DFT results

zinc-blende CdTe [F-43m] (at 4 GPa) was studied in r²SCAN+D4, where its atomic volume equals 32.2 Å3/atom. Experimentally, CdTe (F-43m) at ambient pressure has a volume of 34.01 Å³/atom (diffraction).
Within r²SCAN, fcc nickel hydride is found to have an atomic volume of 6.3 Å3/atom.
half-Heusler LiAlSi ((110) plane strained biaxially by -2%) was studied in MACE-MPA-0 (machine-learned potential), where its atomic volume equals 16.8 Å3/atom. Measurements on unstrained LiAlSi (F-43m) find a volume of 17.38 Å³/atom (diffraction).
antifluorite magnesium stannide [No. 225] was studied in r²SCAN, where its atomic volume equals 25.8 Å3/atom. As measured, it has a volume of 25.80 Å³/atom (diffraction).
NiPtCu2 [No. 139] was studied in r²SCAN, where its atomic volume equals 12.2 Å3/atom.
Within r²SCAN, antifluorite beryllium carbide (under 5 GPa pressure) is found to have an atomic volume of 6.6 Å3/atom. In the lab, Be2C (Fm-3m) at ambient pressure shows a volume of 6.77 Å³/atom (diffraction).
Within MACE-MPA-0 (machine-learned potential), α-diplatinum silicide ((001) plane strained biaxially by -1%) is found to have an atomic volume of 15.5 Å3/atom. Experiment gives unstrained Pt2Si (I4/mmm) a volume of 15.49 Å³/atom (diffraction).
LaAgSb2 [No. 129] was studied in GGA-PBEsol, where its atomic volume equals 25.5 Å3/atom.
rock-salt TiN [Fm-3m] (-1% uniaxial strain along [111]) was studied in SevenNet-l3i5 (machine-learned potential), where its atomic volume equals 9.6 Å3/atom. When unstrained TiN (Fm-3m) is measured, the volume is 9.51 Å³/atom (diffraction).
Within GGA-PBEsol, cubic zinc telluride ((111) plane strained biaxially by +0.5%) is found to have an atomic volume of 28.1 Å3/atom. Experiment gives unstrained ZnTe (F-43m) a volume of 28.22 Å³/atom (diffraction).
MgCu2-type YPt2 was studied in GGA-PBE, where its atomic volume equals 18.9 Å3/atom. As measured, YPt2 (Fd-3m) has a volume of 18.22 Å³/atom (diffraction).
Within MS2, OsSi [Pm-3m] is found to have an atomic volume of 12.6 Å3/atom. Experiment gives OsSi (P213) a volume of 13.22 Å³/atom (diffraction).
wolframite InTaO4 [P2/c] was studied in PET-OMAD-S (machine-learned potential), where its atomic volume equals 12.1 Å3/atom. Measurements on it find a volume of 11.98 Å³/atom (diffraction).
NiAs-type vanadium phosphide [No. 194] was studied in r²SCAN, where its atomic volume equals 13.3 Å3/atom. Experimentally, it has a volume of 13.62 Å³/atom (diffraction).
Within r²SCAN+D3(BJ), wurtzite gallium nitride (uniaxially strained by -3% along [0001]) is found to have an atomic volume of 11.4 Å3/atom. In experiments on unstrained GaN (P63mc), the volume is 11.52 Å³/atom (diffraction).
Within GGA-PBEsol, Cu2Al3 [No. 164] ((0001) plane strained biaxially by -2%) is found to have an atomic volume of 14.0 Å3/atom.
Cu4I3Cl [No. 215] was studied in GFN1-xTB (tight binding), where its atomic volume equals 27.4 Å3/atom.
Within r²SCAN, NaNCO [No. 160] ((0001) plane strained biaxially by +1%) is found to have an atomic volume of 14.0 Å3/atom. When unstrained NaNCO (R3m) is measured, the volume is 13.93 Å³/atom (diffraction).
GeSi3 [No. 156] ((0001) plane strained biaxially by +0.8%) was studied in r²SCAN, where its atomic volume equals 21.0 Å3/atom.
LaZn [No. 221] (under 6 GPa pressure) was studied in LDA, where its atomic volume equals 22.2 Å3/atom. When LaZn (Pm-3m) at ambient pressure is measured, the volume is 26.37 Å³/atom (diffraction).
Within r²SCAN, B2 RuGa is found to have an atomic volume of 13.5 Å3/atom. In the lab, RuGa (Pm-3m) shows a volume of 13.64 Å³/atom (diffraction).
Li4I3Cl [Pm-3m] was studied in r²SCAN, where its atomic volume equals 25.0 Å3/atom.
fcc copper (uniaxially strained by +2% along [111]) was studied in PET-OMat-S (machine-learned potential), where its atomic volume equals 11.9 Å3/atom. When unstrained Cu (Fm-3m) is measured, the volume is 11.81 Å³/atom (diffraction).
AlB2-type YB2 [P6/mmm] was studied in GGA-PBE, where its atomic volume equals 12.1 Å3/atom. In experiments on it, the volume is 11.98 Å³/atom (diffraction).
Within LDA, zincblende cadmium sulfide is found to have an atomic volume of 24.4 Å3/atom. When it is measured, the volume is 24.81 Å³/atom (diffraction).
rock-salt SnAs [Fm-3m] (at 4.5 GPa) was studied in GGA-PBEsol, where its atomic volume equals 22.1 Å3/atom.
fcc palladium (under 10 GPa pressure) was studied in GGA-PBE, where its atomic volume equals 14.6 Å3/atom. Experimentally, Pd (Fm-3m) at ambient pressure has a volume of 14.71 Å³/atom (diffraction).
Within GGA-PBEsol, AlN [F-43m] is found to have an atomic volume of 10.5 Å3/atom. In the lab, AlN (P63mc) shows a volume of 10.43 Å³/atom (diffraction).
TiIrAl2 [I-4m2] was studied in SevenNet-0 (machine-learned potential), where its atomic volume equals 14.9 Å3/atom.
Within PET-OMAD-S (machine-learned potential), Ge5Si [No. 156] is found to have an atomic volume of 22.2 Å3/atom.
Rh [Fm-3m] was studied in GGA-PBE, where its atomic volume equals 14.1 Å3/atom. Experiment gives Rh (Fm-3m) a volume of 13.75 Å³/atom (diffraction).
Within MACE-MPA-0 (machine-learned potential), InGaP2 [R-3m] is found to have an atomic volume of 18.8 Å3/atom.